TPSSh predicts that Y3Sc2InN6 (yttrium scandium indium nitride) (C2/m, #12) has a computed minimum vertical band gap of 1.365 eV. r2SCANh+SOC predicts that Sr3AsP (Pmmn) has a computed minimum vertical band gap of 1.728 eV. HSE06+D3(BJ) gives ZrPtS3Te (P3m1, #156) (-1% biaxial strain in the (0001) plane) a computed minimum vertical band gap of 0.998 eV, a strain energy per atom of 2.302 meV/atom and an average in-plane stress (tensile positive) of -1.721 GPa. PBEsol predicts that cadmium metastannate (P2_1/m, #11) (-0.75% uniaxial strain along [010]) has a computed minimum vertical band gap of 0.834 eV. When unstrained CdSnO3 (Pnma) is measured, the optical gap is 3.0 eV (at an unstated temperature). HSE06 gives ordered Mg0.5Cd0.25Zn0.25Te (P-4m2, #115) (at 6 GPa) a computed minimum vertical band gap of 2.813 eV. HSE06 predicts that Cs2ThBr5I (I4mm) (-0.8% uniaxial strain along [100]) has a computed minimum vertical band gap of 4.858 eV, a strain energy per atom of 0.101 meV/atom and a uniaxial stress (+ tensile, − compressive) of -0.097 GPa. HSE06 predicts that ordered Cd0.25Zn0.75Se (R3m, #160) (at 3 GPa) has a computed minimum vertical band gap of 2.014 eV. In experiments on Cd0.25Zn0.75Se (alloy, F-43m), the band gap is 2.46 eV (film, 15 K, photoluminescence). HSE06 gives AgCd2GaO4 (silver cadmium gallium oxide) (I-42m, #121) (remark: doubtful) a computed minimum vertical band gap of 1.257 eV. DSH predicts that AgZn3InS5 (silver zinc indium sulfide) (P1, #1) (at 4 GPa) has a computed minimum vertical band gap of 3.127 eV. HSE06 gives AuGaTe2 (gold gallium telluride) (I-42d, #122) (+1.2% uniaxial strain along [110]) a computed minimum vertical band gap of 0.270 eV, a strain energy per atom of 0.768 meV/atom and a uniaxial stress (+ tensile, − compressive) of 0.671 GPa. evGW@r2SCAN predicts that ordered K0.5Na0.5TlI2 (P2/m, #10) has a computed minimum vertical band gap of 4.845 eV. HISS+SOC predicts that Rb2TlInBr4 (rubidium thallium indium bromide) (P2/m, #10) has a computed minimum vertical band gap of 3.679 eV.